Task: estimate the PBEsol result for WN (P63mc).
Answer: mean atomic volume 11.5 Å³/atom
Experimentally, WN (P-6m2) has a volume of 10.23 Å³/atom (diffraction).

Q: What does PBEsol give for 3R-CaSi$_{2}$ (R$\bar{3}$m)?
A: The Debye temperature Θ$_{D}$ from the average sound velocity is 522.3 K.

Task: estimate the PBEsol result for tetragonal NiTa$_{2}$O$_{6}$ (P4$_{2}$/mnm).
Answer: mean atomic volume 11.2 Å³/atom
Experiment gives it a volume of 11.33 Å³/atom (diffraction).

Q: What does LDA give for orthorhombic Ba$_{2}$AgAuIn (Pmmn)?
A: The density of electronic states g(E) within roughly 0.4 eV on either side of the Fermi level is 0.615 states/eV per atom.

Task: estimate the r²SCAN+D3(BJ) result for monoclinic C$_{10}$H$_{10}$F$_{6}$ClN$_{2}$P (C2/m) (remark: doubtful).
Answer: electron band mass 3.39 m₀

Q: What does PBEsol give for orthorhombic PtSi$_{4}$ (Ccce) (P = 7.5 GPa)?
A: The mean atomic volume is 14.4 Å³/atom.

Task: estimate the PBEsol result for rhombohedral MgCd$_{2}$Zn$_{4}$Te$_{7}$ (R3m) (under biaxial strain of +0.75% in the (0001) plane).
Answer: harmonic average of the effective mass of holes over crystal directions 0.226 m₀, strain-induced change in total energy 0.759 meV per atom and average in-plane normal stress (+ tensile, − compressive) 0.607 GPa

Q: What does r2SCAN give for WC-type RuB (P = 4.5 GPa)?
A: The density of electronic states g(E) within roughly 0.2 eV on either side of the Fermi level is 0.254 states/eV per atom and the average v$_{F}$ is 7.129 10⁵ m/s.